Computed values

In2ScAlO6 (I4/m), at 4 GPa / DFT-PBEsol / average electron effective mass 0.18 m_e
Na2CaH2Cl2 (P4/mmm) / r2SCAN+D3(BJ) / average electron effective mass 0.63 m_e
ZnSnO3 (R32), -3.6% biaxial strain in the (0001) plane / DFT-PBE / average electron effective mass 0.19 m_e
tetragonal perovskite barium titanate, (110) plane strained biaxially by +2.4%, remaining dimensions unchanged / DFT-PBEsol / average electron effective mass 0.67 m_e [measured: BaTiO3 (P4mm): electron mass = 6.5 m_e (n-type)]
Al2SeS (P-6m2) / PBE+D3(BJ) (remark: doubtful: the k-points may have missed a band edge, or a crossing of bands) / average electron effective mass 0.81 m_e
tetragonal Al₃AsSb₂ (I4̄m2) / WC / average electron effective mass 0.12 m_e
monoclinic AlGa₄N₅ (C2/m) / DFT-PBE (remark: doubtful) / average electron effective mass 0.26 m_e
GeSi11 (Cm) / DFT-PBE (remark: doubtful) / average electron effective mass 0.27 m_e
trigonal TiO₂ (titanium dioxide) (P3₂21) / DFT-PBEsol / average electron effective mass 1.15 m_e [measured: TiO2 (anatase, I41/amd): electron mass = 1 m_e (smallest effective mass, slightly oxygen-deficient)]
triclinic MoTe₄Br (P1̄), 2 GPa / DFT-PBE / average electron effective mass 0.37 m_e
trigonal SnTiS₄ (P3m1) / vdW-DF-C09 / average electron effective mass 0.74 m_e
orthorhombic Ti₂PbSrO₆ (Imm2), +3% strain along [001], no Poisson relaxation / DFT-r2SCAN / average electron effective mass 0.88 m_e
tetragonal SnPb₄Se₅ (I4/mmm), (001) plane strained biaxially by +2%, remaining dimensions unchanged / DFT-PBE (remark: doubtful: the gap is so narrow that the bands may be inverted) / average electron effective mass 0.13 m_e
rhombohedral CrLiSSe (R3m) / DFT-PBE / average electron effective mass 0.87 m_e
tetragonal Ti₂LaLiO₆ (P4/mmm) / DFT-PBE (remark: doubtful) / average electron effective mass 0.64 m_e
defect chalcopyrite CdGa2Se4 (I-4), -1.5% biaxial strain in the (001) plane, other dimensions held / revTPSS / average electron effective mass 0.15 m_e [measured: unstrained CdGa2Se4 (I-4): electron mass = 0.14 m_e (single crystal, 13 K, analysis of measured exciton spectra)]